Computed values

Experiment gives HfSiO4 (I41/amd) a volume of 10.73 Å³/atom (diffraction). When HfSiO4 (space group Pmc21) is calculated with MACE-MPA-0 (machine-learned potential), the average volume per atom is 17.4 A^3/atom.
When ScCuNa2F6 (space group Fm-3m, #225) is calculated with r2SCAN meta-GGA, the average volume per atom is 14.1 A^3/atom.
When FeHfSr2O6 (space group Fm-3m, #225) (-1.6% isotropic strain within the (001) plane) is calculated with r2SCAN meta-GGA (remark: doubtful), the density of states within about 0.2 eV of the Fermi energy is 0.322 states/eV per atom, the spin polarization P close to the Fermi level is -100 % and the strain energy per atom is 5.370 meV per atom.
When ordered Sn0.5Si0.5O2 (space group Cmmm, #65) (constrained to the SnGeO4 lattice) is calculated with CHGNet 0.3.0 (machine-learned potential), the polycrystalline shear modulus in the Voigt-Reuss-Hill approximation is 41.11 GPa, the E_Hill is 111.8 GPa, the Poisson's ratio (Voigt–Reuss–Hill average) is 0.360, the polycrystalline longitudinal sound velocity is 5.993 km/s, the transverse sound velocity vt of the polycrystalline aggregate is 2.805 km/s and the ΘD (elastic) is 420.6 K.
We ran r2SCAN meta-GGA on LaBiFe2O6 (space group R3) (no spin) and found that its average volume per atom is 11.0 A^3/atom.
When TaScBa2O6 (space group P4/mmm, #123) is calculated with TPSS, the average volume per atom is 14.1 A^3/atom.
We ran DFT (PBEsol) on AlTiO3 (space group R-3, #148) and found that its net spin moment is 0.20 μ_B/atom.
In the lab, Mg0.5Zn0.5O (alloy) shows a band gap of 4.5 eV (film). When ordered Mg0.5Zn0.5O (space group P3m1, #156) (P3m1 site ordering, fraction of unlike pairs = 50%) is calculated with GLLB-SC, the calculated bandgap energy is 3.88 eV.
We ran r2SCAN meta-GGA on MnCuRbF6 (space group P-1, #2) and found that its net spin moment is 0.00 μ_B/atom.
We ran PBE+U on FeRbSe2O8 (space group P321, #150) and found that its cell parameter a is 5.308 Å and its lattice constant c is 8.616 Å.
When GaB3N2As2 (space group Pmm2, #25) is calculated with rev-vdW-DF2 (remark: doubtful: the gap is so narrow that the bands may be inverted), the hole effective mass (harmonic mean over directions) is 0.287 mₑ.
When GaCa3 (space group Fm-3m, #225) is calculated with revTPSS, the density of states within about 0.2 eV of the Fermi energy is 0.708 states/eV per atom and the average band velocity magnitude at EF is 3.879 10⁵ m/s.
When Nb2Ta2CN3 (space group I4/mmm, #139) (+3% isotropic strain within the (001) plane) is calculated with r2SCAN meta-GGA, the strain component in the direction normal to (001) is -1.244 %.
We ran DFT (PBEsol) on VCdN2 (space group R-3m, #166) and found that its density of states within about 0.2 eV of the Fermi energy is 0.506 states/eV per atom, its average band velocity magnitude at EF is 2.012 10⁵ m/s, its spin polarization P close to the Fermi level is 62.81 % and its largest local spin magnetic moment μ_spin is 0.837 Bohr magnetons.
We ran RPBE on BaSiO3 (barium metasilicate) (space group Amm2, #38) (-2% isotropic strain within the (001) plane) and found that its strain energy per atom is 7.446 meV per atom and its mean in-plane stress (negative in compression) is -4.335 GPa.
We ran DFT (PBE) on BiAu5 (space group R32, #155) (remark: doubtful) and found that its lattice constant c is 13.89 Å.
When Bi2InGaO6 (space group P-6m2) (on the lattice of Y2InGaO6) is calculated with HSE06@PBE, the calculated minimum direct band gap is 3.221 eV.
When AlGaO3 (space group Cm, #8) is calculated with DFT (PBEsol), the cell parameter a is 12.04 Å, the unit-cell parameter b is 2.984 Å, the lattice constant c is 5.740 Å, the density is 4.800 g/cm³, the mean NN distance is 1.828 Å and the interaxial angle β in the conventional cell is 103.9 °.
We ran r2SCAN meta-GGA on AuCrO2 (space group R-3m, #166) (at 10 GPa) and found that its largest local spin magnetic moment μ_spin is 2.854 Bohr magnetons.
We ran HSE06 hybrid DFT on RuHfN2 (space group P4/mmm, #123) (remark: doubtful: the k-mesh, or the interpolation on it, may be too coarse) and found that its largest local spin magnetic moment μ_spin is 0.323 Bohr magnetons.
Experimentally, GeO2 (phase not stated) has a formation enthalpy of -537.5 kJ/mol (298 K). When GeO2 (germanium oxide) (space group R32, #155) is calculated with DFT (PBE), the enthalpy of formation is -1.56 eV per atom.
We ran DFT (PBEsol) on Ga3AlO6 (space group Cm) (-0.75% biaxial strain in the (010) plane) and found that its strain energy per atom is 1.477 meV per atom and its mean in-plane stress (negative in compression) is -2.738 GPa.
We ran AM05 on WCoIr (space group Imma) and found that its density of states within about 0.2 eV of the Fermi energy is 1.280 states/eV per atom, its spin polarization P close to the Fermi level is -31.91 % and its largest local spin magnetic moment μ_spin is 0.845 Bohr magnetons.
We ran AM05 on AuCoNbY (space group Amm2, #38) and found that its calculated bandgap energy is 0.00 eV.